Within DFT-PBEsol, HfZr3O in Pm-3m is found to have a compression modulus of 141 GPa.

Experimentally, undoped Ag2In2GeSe6 (Cc) has a band gap of 1.62 eV (100 K, optical absorption edge). A neutral V_Ge center in Ag2In2GeSe6 in Cc (44-atom host supercell) was studied in r2SCAN0, where its computed maximum bandgap in the neighbourhood of the Fermi energy equals 1.980 eV and its computed electronic gap between occupied and empty levels equals 1.980 eV.

AgAuSnS2Te in Cc was studied in DFT-PBEsol, where its average bond length from Ag to its 4 closest atoms equals 2.630 Å and its average bond length from Au to its 4 closest atoms equals 2.658 Å.

Within DFT-HSE06, Ba2CaB2S6 in C2/m is found to have a cell volume per atom of 24.2 Å³/atom.

Zr5Mo in P4/mmm was studied in DFT-HSE06, where its computed bandgap energy equals 0.00 eV.

Within SevenNet-l3i5 (machine-learned potential), Ga substituting for Zn in Cd3ZnS3Se in Cm (1 in 4) is found to have a substitution energy E_sub of 0.27 eV.

Within r2SCAN+D3(BJ), a neutral Br_Cl center in RbBrCl2 in R-3m (relative to the pure elements, supercell of 48 atoms) (remark: doubtful: it includes the strain energy of another functional's geometry) is found to have an energy of formation of 0.16 eV.

Within DFT-PBEsol, a neutral V_Sc center (13-fold site) in Sc6NiGa2 in P-62m (relative to the pure elements, supercell of 27 atoms) is found to have an energy of formation of 2.22 eV.

La2AuGe in P4/mmm was studied in DFT-PBEsol, where its electronic density of states near the Fermi level (within about 0.4 eV) equals 0.833 states/eV per atom.

Within DFT-PBEsol, Au5Ag6Ga in Immm (remark: without LO-TO splitting) is found to have a maximum zone-center phonon frequency (no LO-TO splitting) of 163 1/cm.

LiAgAlGaS4 in I-4 was studied in DFT-PBEsol, where its cell volume per atom equals 20.2 Å³/atom.

Nb2VRu6Zn3 in Immm was studied in r2SCAN+SOC, where its E_f equals -0.31 eV atom⁻¹.

Within DFT-PBEsol, a slab model of the (10-10) surface of Pd2Te3 (roughly 11 angstroms thick) is found to have a workfunction of 4.75 eV.

Within MS-B86bl, Ti2Pt12ZnGa in I4/mmm (remark: doubtful: it includes the strain energy of another functional's geometry) is found to have an enthalpy of mixing ΔH_mix from the P4/mmm end members TiPt6Ga and TiPt6Zn of -1.833 meV per atom.

V substituting for Cd in Ag2CdSiS4 in Pmn21 (1 in 4) was studied in MACE-MPA-0+D3(BJ) (machine-learned potential), where its substitution energy E_sub equals 0.63 eV.

CsKCdPb in Ama2 was studied in HISS, where its computed maximum bandgap in the neighbourhood of the Fermi energy equals 0.497 eV and its computed electronic gap between occupied and empty levels equals 0.497 eV.

A Li_Mg center in MgRu2Ge2 in I4/mmm (substituted fraction x = 1/5) was studied in DFT-HSE06, where its electronic density of states near the Fermi level (within about 0.4 eV) equals 0.304 states/eV per atom.

Within AM05, silicon ditelluride (SiTe2) in P41212 is found to have a cell volume per atom of 33.1 Å³/atom.

Within HSEsol, SnGe2 (001) in Imma (12.0-Å-thick slab passivated with hydrogen) (remark: doubtful: this k-mesh is coarse for a metal) is found to have an electron affinity of 3.86 eV.

The (101) facet of magnesium indium selenide (MgIn2Se4) in I-42m (film 5.2 angstroms in thickness) was studied in r2SCAN+SOC (remark: doubtful: it includes the strain energy of another functional's geometry), where its surface energy γ equals 0.36 J/m².

Within DFT-PBEsol, a neutral Al vacancy in Ca2LaAlN in P4/mmm (30-atom cell, from the pure elements) is found to have an energy of formation of 0.80 eV.

A Ni_Co center in ZrCo2Zn in Fm-3m (substituted fraction x = 1/16) was studied in SevenNet-l3i5 (machine-learned potential), where its substitution energy E_sub equals -0.20 eV.

Ti2VGe2 (101) in P4/mbm (film 9.3 angstroms in thickness) was studied in rev-vdW-DF2, where its electronic density of states near the Fermi level (within about 0.2 eV) equals 0.773 states/eV per atom.

A neutral V_Ga center in Mg5Ga4Al4 in P-1 (26-atom host supercell) was studied in v2-sregTM, where its electronic density of states near the Fermi level (within about 0.4 eV) equals 0.406 states/eV per atom.

A Hf_Zr center in Zr2SnSiTe2 in P-4m2 (substituted fraction x = 1/8) was studied in SCAN (remark: doubtful: it includes the strain energy of another functional's geometry), where its substitution energy E_sub equals 0.56 eV.

Within PBEsol+DMFT, perovskite YVO3 (100) in Pnma (film 5.6 angstroms in thickness) is found to have a maximum PM-phase persistent d-shell moment of 1.905 Bohr magnetons and a maximum equal-time d-shell moment of 2.137 Bohr magnetons.

Within rev-vdW-DF2, MgAcGeI in C2/m is found to have a cell volume per atom of 33.4 Å³/atom.

An As_S center in HgZnC4N4S4 in P1 (substituted fraction x = 1/8) was studied in DD-RSH-CAM, where its computed maximum bandgap in the neighbourhood of the Fermi energy equals 3.241 eV, its computed electronic gap between occupied and empty levels equals 3.241 eV, its net spin magnetization integrated over the cell equals 1 Bohr magnetons and its maximum local spin moment equals 0.232 Bohr magnetons.

Within DFT-PBEsol, MnCoNi2Al4 in P4/mmm is found to have an electronic density of states near the Fermi level (within about 0.4 eV) of 0.726 states/eV per atom and an enthalpy of mixing ΔH_mix from the P4/mmm end members MnNiAl2 and CoNiAl2 of 14.43 meV per atom.

The (010) surface of Ga2PSb in C2/m (7.3 Å film) was studied in HISS, where its workfunction equals 4.69 eV.

Within HISS, Ti3Si5Ge in C2 is found to have a cell volume per atom of 14.0 Å³/atom.

Within DFT-PBEsol, an In_B center (site 3 of 3) in AlB6N7 in C2 (substituted fraction x = 1/24) (remark: doubtful: the cell isn't fully relaxed) is found to have a substitution energy E_sub of 7.12 eV.